Computed values

When Ta4InC2As (space group P-6m2) is calculated with DFT-HSE06, the formation energy is -0.6 eV atom⁻¹.
Experimentally, InSb (F-43m) has a volume of 33.85 Å³/atom (diffraction). We ran PET-OMat-S (machine-learned potential) on zinc-blende InSb (space group F-43m) and found that its mean atomic volume is 36 Å³/atom.
When SrLi2Pd (space group Cmcm) is calculated with DFT-PBEsol, the formation energy is -0.3 eV atom⁻¹.
When Cd5Mg3S7Te (space group Cm) is calculated with DFT-PBEsol, the theoretical E_gap is 1.4 eV.
We ran rev-vdW-DF2 on InBi2 (space group P6/mmm) (+1.6% uniaxial strain along [1-100]) and found that its theoretical E_gap is 0.0 eV.
We ran DFT-r2SCAN on Ga6P4SbAs (space group C222) and found that its direction-averaged hole mass mh (harmonic mean) is 0.181 m₀, its G_VRH is 50.68 GPa, its Young's modulus (Voigt–Reuss–Hill average) is 124.8 GPa, its ν_VRH is 0.232 and its empirical-model Hv is 7.653 GPa.
When Rb2K2CdBi2 (space group R-3m) (+1% biaxial strain in the (10-10) plane) is calculated with SevenNet-l3i5 (machine-learned potential), the strain energy is 0.564 meV atom⁻¹ and the ⟨σ∥⟩ (tension positive) is 0.171 GPa.
We ran SCAN+rVV10 on CuAl3P2Se2 (space group P-4m2) and found that its mean atomic volume is 21 Å³/atom.
When B3 MgSe (-1.5% biaxial strain in the (001) plane) is calculated with DFT (LDA), the mean atomic volume is 25 Å³/atom.
When PbNa2GeO4 (space group I222) is calculated with MACE-MPA-0 (machine-learned potential), the formation energy is -1.7 eV atom⁻¹.
When CsBiS2 (space group R3m) (on the lattice of RbBiS2) is calculated with PET-OMat-S (machine-learned potential), the elastic stiffness coefficient c44 is 25.56 GPa, the ν_VRH is 0.299, the polycrystalline longitudinal sound velocity is 3.646 km s⁻¹, the transverse elastic wave velocity in the polycrystal is 1.952 km s⁻¹ and the Debye temperature from elastic wave velocities is 209.9 K.
When ScPt2Cd (space group P4/mmm) (at 5 GPa) is calculated with DFT-r2SCAN, the mean atomic volume is 17 Å³/atom.
We ran MACE-MPA-0 (machine-learned potential) on LiHg2GaTe4 (space group I-4) and found that its formation energy is -0.4 eV atom⁻¹.
When BiCuO2 (space group R-3m) is calculated with MACE-MPA-0 (machine-learned potential), the K0 is 84 GPa.
As measured, Kr (fcc, Fm-3m) has a bulk modulus of 3.5 GPa (0 K, adiabatic). We ran HSE06+D3 on Kr (space group Fm-3m) and found that its K0 is 2 GPa.
When La2Ni3ZnSb4 (space group P-4m2) (+0.5% uniaxial strain along [110]) is calculated with DFT-PBEsol, the strain energy is 0.007 meV atom⁻¹ and the uniaxial tensile stress (negative in compression) is 0.365 GPa.
We ran DFT (LDA) on SnGeO3 (space group P-31m) and found that its effective mass of electrons is 0.47 m₀.
We ran MACE-MPA-0 (machine-learned potential) on In2CuVS4 (space group Amm2) (remark: doubtful: it relaxed to a cell whose proportions differ from the given one's by over 8%) and found that its lowest ω_opt(Γ) (< 0 if imaginary) is 39.72 cm⁻¹.
We ran DFT-r2SCAN on Sc3Sn (space group Pm-3m) and found that its mean atomic volume is 23 Å³/atom.
Experiment gives unstrained La2Zr2O7 (Fd-3m) a volume of 14.35 Å³/atom (diffraction). We ran SevenNet-l3i5 (machine-learned potential) on La2Zr2O7 (space group C2/m) (-1.5% biaxial strain in the (001) plane) and found that its mean atomic volume is 18 Å³/atom.
When Au8InSn2 (space group C2/m) is calculated with rev-vdW-DF2 (remark: doubtful: it includes the strain energy of another functional's geometry), the formation energy is -0.1 eV atom⁻¹.
When Ti4GaC3 MAX phase (+2% biaxial strain in the (0001) plane) is calculated with PET-OMAD-S (machine-learned potential), the strain energy is 11.09 meV atom⁻¹ and the ⟨σ∥⟩ (tension positive) is 7.413 GPa.
We ran DFT-r2SCAN on AuSi4As2 (space group C2/m) (on the lattice of AuSi4P2) and found that its theoretical E_gap is 0.0 eV.
We ran PBEsol+SOC on SnFeH (space group Pmma) and found that its density of states within about 0.2 eV of the Fermi energy is 0.308 states/eV per atom, its largest single-site spin moment (m_max) is 1.075 Bohr magnetons and its largest absolute orbital contribution to an atom's magnetic moment is 0.031 Bohr magnetons.